Within r2SCAN+D3(BJ), In2TeSe (Cm) is found to have a mean separation ⟨d⟩ between selenium and its 3 closest neighbors of 2.659 Å and a mean separation ⟨d⟩ between tellurium and its 3 closest neighbors of 2.832 Å.
Pt5Mo (P2/m) was studied in PBEsol+DMFT, where its largest long-lived d-shell local moment in the paramagnetic state equals 0.317 μ_B, its maximum instantaneous local moment of a d shell equals 1.824 μ_B and its quasiparticle mass enhancement factor m*/m_b equals 1.077.
Within optB86b-vdW, CdCa2NSb (P4/mmm) is found to have an electronic DOS in a window of about ±0.2 eV centered on the Fermi energy of 0.116 states/eV per atom.
Within MACE-MPA-0 (machine-learned potential), ZrKCs2OH5 (I4mm) ([100] axis strained uniaxially by +0.5%) is found to have a V/N of 21.2 Å³/atom.
PSe2S3F (P1) was studied in HSE06+D3(BJ), where its theoretical VBM–CBM gap equals 1.73 eV.
MgAgLa2 (Amm2) (lattice fixed to that of Sr2AgMg) was studied in r2SCAN (remark: without LO-TO splitting), where its highest Γ-point phonon frequency equals 170 1/cm.
Si2CGe (Pmm2) ([010] axis strained uniaxially by -2.25%) was studied in PBEsol, where its unit-cell parameter a equals 3.441 Å, its lattice constant b equals 3.489 Å, its unit cell dimension c equals 5.094 Å, its theoretical density equals 3.824 g/cm³, its mean distance to the closest neighbouring atom equals 2.075 Å and its smallest first-neighbour distance of germanium equals 2.066 Å.
Within PET-OMat-S+D3(BJ) (machine-learned potential), S (P3221) ([0001] axis strained uniaxially by -0.75%) (remark: doubtful: it relaxed to a cell whose proportions differ from the given one's by over 8%) is found to have a V/N of 23.2 Å³/atom. In experiments on unstrained S (Fddd), the volume is 25.32 Å³/atom (diffraction).
Within PBEsol, Zn4SSe2Te (P3m1) is found to have a V/N of 22.9 Å³/atom.
Within GAM, TaLi3Se2Te2 (Cmm2) is found to have a wavenumber of the lowest-lying optical phonon at the Brillouin zone centre (negative if imaginary) of 33.27 1/cm.
Within DD-RSH-CAM, half-Heusler GaPtTa ([110] axis strained uniaxially by +1%) is found to have a theoretical lowest direct band-gap energy E_dir of 1.109 eV.
Al4Ga2PNAs4 (Cm) was studied in LAK (remark: doubtful), where its direction-averaged hole mass m_h (harmonic mean) equals 0.286 mₑ.
Within r2SCAN, TiAs2S6 (R3) (biaxial ε_∥ = +0.75%, (0001) plane) is found to have a theoretical VBM–CBM gap of 1.56 eV.
Within PET-OMat-S (machine-learned potential), LaBa2AsO6 (Fm-3m) is found to have a wavenumber of the lowest-lying optical phonon at the Brillouin zone centre (negative if imaginary) of 64.08 1/cm, an average κ_L at room temperature of 3.393 W m⁻¹ K⁻¹ and an isotopically pure lattice thermal conductivity κ_pure at room temperature, averaged over x, y and z of 3.400 W m⁻¹ K⁻¹.
Within HISS, NiZrHfS4 (Cm) is found to have a V/N of 19.0 Å³/atom.
Within WC, PdYLiGe (F-43m) is found to have a m_e* of 0.37 mₑ.
α-Ta (biaxial ε_∥ = -0.5%, (111) plane) was studied in MS-B86bl, where its theoretical VBM–CBM gap equals 0.00 eV. When unstrained Ta (Im-3m) is measured, the band gap is 0 eV (a metal, no gap).
Within MS2, Sr2TeH2 (I4/mmm) is found to have an enthalpy of formation of -1.14 eV atom⁻¹.
Within PBEsol, InZnMoF6 (P312) (remark: without LO-TO splitting) is found to have a highest Γ-point phonon frequency of 484 1/cm.
Within r2SCAN, HgTl2SiSe4 (I-42m) (+3% (100) biaxial strain, out-of-plane dimension fixed) (remark: without LO-TO splitting) is found to have a highest Γ-point phonon frequency of 391 1/cm.
AlMg3Ba2 (R-3m) was studied in AM05, where its V/N equals 30.4 Å³/atom. Measurements on AlMg3Ba2 (P63/mmc) find a volume of 29.41 Å³/atom (293 K, diffraction).
Within PBEsol, Ga3CuAs2Te2 (P-4m2) (biaxial ε_∥ = -0.5%, (110) plane) is found to have an energy relative to the unstrained structure of 0.313 meV/atom and an average in-plane stress (σ_xx + σ_yy)/2 (tensile > 0) of -0.420 GPa.
KB2SbO6 (R-3) was studied in PBEsol, where its enthalpy of formation equals -2.09 eV atom⁻¹.
Within PBEsol, GaLaAlCa (F-43m) is found to have a Θ_D (elastic) of 295.8 K.
Within HSE06, Ni2Pt2SrBa (Imm2) is found to have an electronic DOS in a window of about ±0.4 eV centered on the Fermi energy of 0.375 states/eV per atom, a highest zone-center phonon frequency of the computed cell of 178.8 1/cm and a ΔH_mix relative to SrPtNi (Imma) and BaPtNi (Imma) of 14.46 meV/atom.
Within GAM, Co3ZrB (Pm-3m) (remark: without LO-TO splitting) is found to have a highest Γ-point phonon frequency of 753 1/cm.
Al2Cu2Rh (Cm) was studied in PBEsol, where its wavenumber of the lowest-lying optical phonon at the Brillouin zone centre (negative if imaginary) equals 127.0 1/cm, its electron-phonon coupling strength λ equals 0.414 and its 300 K electron mean free path equals 7.378 nm.
Within revTPSS, TaLuSe4 (P2/c) (remark: doubtful: it includes the strain energy of another functional's geometry) is found to have an enthalpy of formation of -1.10 eV atom⁻¹.
Mg4SSe2Te (P-4m2) was studied in LDA (remark: doubtful: it includes the strain energy of another functional's geometry), where its enthalpy of formation equals -1.18 eV atom⁻¹.
Within optB88-vdW, Ca6HfSe5S3 (Fmm2) is found to have an enthalpy of formation of -2.12 eV atom⁻¹.
Ta3W2N5 (P-6m2) (on the lattice of Ta3Nb2N5) was studied in HSE06, where its theoretical VBM–CBM gap equals 0.00 eV.
In4Co (I4/m) (on the lattice of Mg4Co) was studied in PBEsol, where its electronic DOS in a window of about ±0.2 eV centered on the Fermi energy equals 0.679 states/eV per atom.